DFT results

compound  symmetry  theory  remark  result  measured
(PH3S)(PH3Se)  P-1  r²SCAN+rVV10  -  energy of formation 0.0 eV per atom  -
BaZnS2  Pnma  r²SCAN+rVV10  -  net moment 0.0 μB per atom  -
MgPt  Pm-3m  PBE  -  density 11.45 g/cm³; cohesive energy 4.34 eV/atom; states at Fermi level 0.48 per eV per atom  -
lithium bismuthide  R3m  PBE  -  energy of formation -0.5 eV per atom  Li3Bi (Fm-3m): formation enthalpy = -230 kJ/mol (298 K, thermochemical tables)
Yb3SbN  Pm-3m  r²SCAN  -  volume 22 Å³ per atom  -
KCoO2  P41212  r²SCAN  -  calculated least direct gap 0.64 eV  -
LiPrOSe  P4/nmm  PBE  -  density 5.33 g/cm³; energy above competing phases -4 meV/atom  -
KAgO2  P4/mmm  r²SCAN  the magnetic order is undecided  net moment 0.1 μB per atom  -